At the LAK level, the neutral point defect H_{i} in ordered In0.5Al0.5N (#8) (+1% biaxial strain in the (10-10) plane of the ordered structure, 32-atom supercell) shows a theoretical largest gap near EF of 1.570 eV and a theoretical electronic gap between occupied and empty levels of 0.000 eV. Measurements on In0.5Al0.5N (alloy, wurtzite, P63mc) find an optical gap of 2.56 eV (film, sputtered on sapphire, degenerate n-type 10^20-10^21 cm-3, Burstein-Moss shifted).
At the GGA-PBEsol level, the point defect S_{P} (site 1 of 4) in ordered InP0.8As0.2 (#160) (x_S = 8.33%) shows a cell parameter a of 4.209 Å, a c lattice constant of 51.31 Å, a doped-site bond distance d_avg, averaged over the 4 nearest neighbours of 2.638 Å and a relative change in volume per atom of 1.253 %.
At the GGA-PBE level, Cd2SeSO8 (#6) shows a cell parameter a of 4.992 Å, a lattice constant b of 6.611 Å and a c lattice constant of 5.013 Å.
According to PBE+D3, InAs has a V/N of 29 Å³/atom. Measurements on InAs (F-43m) find a volume of 27.79 Å³/atom (diffraction).
According to r²SCAN, a (1 1 0)-oriented surface of TiSiGe (#22) (4.2 Å thick film) (remark: doubtful) has a density of states within about 0.2 eV of the Fermi energy of 0.305 states/eV per atom.
According to PBE0, the neutral point defect Br_{I} in ordered RbBr0.5I0.5 (#123) (32-atom supercell) has a theoretical largest gap near EF of 5.816 eV and a theoretical electronic gap between occupied and empty levels of 5.816 eV.
At the GGA-PBEsol level, the (001) surface of rock-salt InN (Fm-3m) (7.0 Å film) shows a work function Φ of 4.3 eV.
According to MACE-MPA-0 (machine-learned potential), the point defect Fe_{Mo} (site 1 of 2) in TaMo3S8 (#187) (substitution level 1/9) (remark: doubtful: it includes the strain energy of another functional's geometry) has a substitution energy E_sub of 2.6 eV.
According to PBE+D3(BJ), α-BeI2 (#72) has a highest Γ-point phonon frequency of the simulation cell of 494.8 1/cm.
At the DFT-LDA level, HfTaSe4 (#164) shows a density of states within about 0.4 eV of the Fermi energy of 0.366 states/eV per atom.
According to r2SCAN+rVV10, a (1 0 1)-oriented surface of tetragonal BaFe2As2 (11.4 Å thick film) (remark: doubtful: it includes the strain energy of another functional's geometry) has a surface energy per unit area of 1.5 J m-2.
At the RPBE level, P substituting for C (site 3 of 4) in Ta5NbC6 (P2/m) (16.7% P) shows a density of states within about 0.4 eV of the Fermi energy of 0.411 states/eV per atom.
According to DFT-LDA, a nanosheet of orthorhombic GeS (#62) (3 monolayers) has a theoretical direct gap Eg,dir of 1.340 eV. In experiments on bulk GeS (Pnma), the smallest direct gap is 1.7 eV (single crystal, 20 K, photoreflectance).
According to GGA-PBE, a (0 1 0)-oriented surface of CuZnS2 (#26) (6.5 Å thick film) has a work function Φ of 5.8 eV.
According to vdW-DF-cx, Zr substituting for Hf in HfTiS4 (Cmmm) (1 in 4) (remark: doubtful: it includes the strain energy of another functional's geometry) has a substitution energy E_sub of 0.0 eV.
At the GGA-PBEsol level, the neutral point defect V_{Al} (site 3 of 4) in InGaAl4N6 (#8) (24-atom supercell) (remark: doubtful: the moment doesn't fit the electron count, so bands are partly filled on this k-mesh) shows a net spin magnetization integrated over the cell of 2.506 μ_B and a maximum spin magnetic moment on a single atom of 0.495 μ_B.
At the TPSS level, the (001) surface of TiGeO4 (P21/c) (9.8 Å film) shows an ionization potential of 6.8 eV.
At the RPBE level, Si2CGe (#160) shows a DOS(EF) of 0.223 states/eV per atom and an average electron speed at the Fermi level of 8.234 10⁵ m/s.
At the GGA-PBE level, Ta3Mo3Al2C4 (#156) (remark: doubtful: it includes the strain energy of another functional's geometry) shows a formation energy from the elements of -0.4 eV/atom.
According to DFT-LDA, IrPtGe2 (#31) has a V/N of 15 Å³/atom.
According to GGA-PBEsol, CdMgZn2S2Se2 (P2) has a D_calc of 4.425 g/cm³, a ⟨dNN⟩ of 2.409 Å, a cell parameter a of 5.652 Å, a lattice constant b of 5.649 Å, a c lattice constant of 5.753 Å and an angle β between the conventional lattice vectors a and c of 90.08 degrees.
At the PW91 level, a (1 1 0)-oriented surface of cubic K3Sb (#225) (11.9 Å thick film) shows an ionization potential of 2.7 eV. Measurements on K3Sb (phase not stated) find an ionisation energy of 2.6 eV (film, effective photoemission threshold of photocathode).
According to HSE06@PBE, GaS (#160) has a theoretical energy band gap of 2.2 eV. In experiments on GaS (3-layer polytype, R3m), the band gap is 2.53 eV (nanostructure, optical).
At the r²SCAN level, a neutral As vacancy in ThCr2Si2-type BaRh2As2 (I4/mmm) (25-atom cell, from the pure elements) (remark: doubtful: it includes the strain energy of another functional's geometry) shows a formation enthalpy of 2.2 eV.
According to GGA-PBEsol, a (1 1 0)-oriented surface of NbN (#109) (6.2 Å thick film) (remark: doubtful: it includes the strain energy of another functional's geometry) has a surface energy per unit area of 3.1 J m-2.
According to GGA-PBE, a neutral N interstitial in TiAl (P-6m2) (36-atom cell) has a density of states within about 0.4 eV of the Fermi energy of 0.994 states/eV per atom.
At the GGA-PBE level, C substituting for N (site 5 of 8) in GeSi2N4 (Pm) (1 in 16) shows a net spin magnetization integrated over the cell of 1 μ_B and a maximum spin magnetic moment on a single atom of 0.398 μ_B.
According to GGA-PBE, sulvanite-type Cu3TaS4 (P-43m) has a relative permittivity εr (electronic contribution, averaged over directions) of 5.963, a polarization-averaged long-wavelength refractive index of 2.442 and a linear birefringence (e-ray index minus o-ray index) of 0.000. In experiments on Cu3TaS4 (P-43m), the refractive index is 2.45 (film, at 477 nm, optical interference fringes).
At the HSE06@PBE level, a sheet of W2MoS4Se2 (Cm) (2 layers) (remark: doubtful) shows a conduction band minimum below the vacuum level of 3.6 eV.
According to r²SCAN, a (1 1 0)-oriented surface of Ra (#229) (14.3 Å thick film) has a density of states within about 0.2 eV of the Fermi energy of 1.061 states/eV per atom.
According to PBE+D3(BJ), the point defect In_{W} in ordered W0.5Mo0.5S2 (#187) (substitution level 1/4) has a substitution energy E_sub of 5.4 eV.
According to PBE+D3(BJ), SnPt2Se6 (#12) has an average interlayer distance d of 5.157 Å.